Simulation summary

Within HSE06, LiMg7O16Sn3V (space group P2, #3) is found to have a calculated least direct gap of 3.52 eV.
CsAl2Ti2F15 (cesium aluminum titanium fluoride) (space group R-3c, #167) was studied in HSE06, where its calculated least direct gap equals 7.21 eV.
Within HSE06, Hg36O35(O3) (space group C2) is found to have a calculated least direct gap of 3.02 eV, a calculated band gap with spin-orbit coupling of 3.03 eV, a density of 9.53 g/cm³ and an energy above competing phases of 31 meV/atom.
Within HSE06, Be3Zr2O7 (beryllium zirconium oxide) (space group P-421m, #113) is found to have a calculated least direct gap of 5.42 eV and a calculated band gap with spin-orbit coupling of 5.34 eV.
Within HSE06, paraguanajuatite (bismuth selenide) is found to have a calculated least direct gap of 0.65 eV. Experiment gives it a band gap of 0.27 eV (tetradymite, 298 K).
rhombohedral BiAlO3 (space group R3c) was studied in HSE06, where its calculated least direct gap equals 4.22 eV, its calculated band gap with spin-orbit coupling equals 3.82 eV, its density equals 8.49 g/cm³ and its energy above competing phases equals 70 meV/atom. As measured, it has a density of 8.201 g/cm³ (perovskite, from unit-cell volume).
Within HSE06, H2MgO4Pt (space group C2/c, #15) is found to have a calculated least direct gap of 4.23 eV.
Within HSE06, CuMg2ScO4 (copper magnesium scandium oxide) (space group P-3m1, #164) is found to have a calculated least direct gap of 4.28 eV.
ramsdellite TiO2 (space group Pnma) was studied in HSE06, where its calculated least direct gap equals 4.28 eV, its density equals 3.89 g/cm³ and its energy above competing phases equals 62 meV/atom. Experimentally, it has a density of 3.87 g/cm³ (TiO2-R (ramsdellite)). Experimentally, TiO2 (anatase, I41/amd) has a smallest direct gap of 3.5 eV.
Within HSE06, O4SeTe (space group Ima2, #46) is found to have a calculated least direct gap of 4.31 eV.
Within HSE06, Mg9W4Mo4(OH)2N16 (space group P-3m1) is found to have a calculated least direct gap of 2.13 eV and a calculated band gap with spin-orbit coupling of 0.88 eV.
SrZnO2 (space group P-4m2) was studied in HSE06, where its calculated least direct gap equals 2.55 eV. Measurements on SrZnO2 (Pnma) find a band gap of 3.95 eV (nanostructure, optical absorption edge).
AlGeSe (space group R-3m) was studied in HSE06, where its calculated least direct gap equals 1.07 eV.
CsLiHfTe3 (cesium lithium hafnium telluride) (space group Cmcm, #63) was studied in HSE06, where its calculated least direct gap equals 0.93 eV and its calculated band gap with spin-orbit coupling equals 0.67 eV.
Within HSE06, thulium(III) telluride (space group Fddd, #70) (remark: 4f levels left out) is found to have a calculated least direct gap of 1.21 eV and a calculated band gap with spin-orbit coupling of 0.89 eV.
Within HSE06, MgSc3ZrN5 (magnesium scandium zirconium nitride) (space group Cm, #8) is found to have a calculated least direct gap of 2.23 eV and a calculated band gap with spin-orbit coupling of 1.36 eV.
Within HSE06, Pb2MnO4 (lead manganese oxide) (space group P42/mbc, #135) is found to have a calculated least direct gap of 1.84 eV.
Within HSE06, BaClInO3Sr (space group P4/nmm, #129) is found to have a calculated least direct gap of 4.64 eV and a calculated band gap with spin-orbit coupling of 3.78 eV.
Within HSE06, tetragonal strontium hafnate is found to have a calculated least direct gap of 5.78 eV. When SrHfO3 (Pnma) is measured, the band gap is 6.1 eV (film, spectroscopic ellipsometry).
Within HSE06, TiSnMoO7 (titanium tin molybdenum oxide) (space group P21/m, #11) is found to have a calculated least direct gap of 3.55 eV and a calculated band gap with spin-orbit coupling of 3.21 eV.
K16Mo7O29 (potassium molybdenum oxide) (space group Pm, #6) was studied in HSE06, where its calculated least direct gap equals 3.02 eV.
Within HSE06, copper(I) perrhenate (space group Cmcm, #63) is found to have a calculated least direct gap of 2.83 eV, a density of 4.75 g/cm³ and an energy above competing phases of 20 meV/atom. As measured, CuReO4 (phase not stated) has a density of 5.7 g/cm³.
ordered CuIn0.5Al0.5S2 (space group I-4, #82) was studied in r2SCANh, where its calculated least direct gap equals 1.94 eV, its calculated band gap with spin-orbit coupling equals 1.92 eV, its density equals 4.17 g/cm³ and its energy above competing phases equals 4 meV/atom.
Within HSE06, Al34(NH)4(NH2)N31 (space group Cm) is found to have a calculated least direct gap of 5.10 eV.
Within HSE06, CuZn2AlS4 (copper zinc aluminum sulfide) (space group Pc, #7) is found to have a calculated least direct gap of 3.05 eV, a density of 3.75 g/cm³ and an energy above competing phases of 6 meV/atom.
Within HSE06, K2MgSe2 (potassium magnesium selenide) (space group Ibam, #72) is found to have a calculated least direct gap of 3.67 eV and a calculated band gap with spin-orbit coupling of 3.41 eV.
CuInPt2Sn2Zr3 (space group Imm2, #44) was studied in HSE06, where its calculated least direct gap equals 1.01 eV and its calculated band gap with spin-orbit coupling equals 0.60 eV.
Within HSE06, B8N8O6Ti3 (space group P-1, #2) is found to have a calculated least direct gap of 3.77 eV.
Within HSE06, Al2CaGeTb2Te8 (space group P21/m, #11) (remark: 4f levels left out) is found to have a calculated least direct gap of 1.87 eV and a calculated band gap with spin-orbit coupling of 1.62 eV.
Within HSE06, K4MgI6 (potassium magnesium iodide) (space group R-3c, #167) is found to have a calculated least direct gap of 4.59 eV.
Within HSE06, ordered BiCd0.5Zn0.5O2Cl (space group Pm, #6) is found to have a calculated least direct gap of 4.56 eV.
V2O5 (space group P4/n) was studied in r2SCAN+D4, where its calculated least direct gap equals 1.58 eV. Measurements on V2O5 (Pmmn) find a smallest direct gap of 2.3 eV (powder, diffuse reflectance).